DFT results

Within SevenNet-l3i5 (machine-learned potential), ZrTi2C in Cmmm is found to have a volume of 15.9 Å³/atom. Within r2SCAN, alpha-cristobalite silicon(IV) oxide in #92 is found to have a volume of 14.4 Å³/atom. In the lab, SiO2 (P41212) shows a volume of 14.27 Å³/atom (diffraction). Within r2SCAN, Cs2SnClBr5 in I4mm is found to have a volume of 36.1 Å³/atom. Within AM05, cubic F6 Ni1 Zr1 in #225 (+0.75% biaxial strain in the (001) plane) is found to have a volume of 16.2 Å³/atom.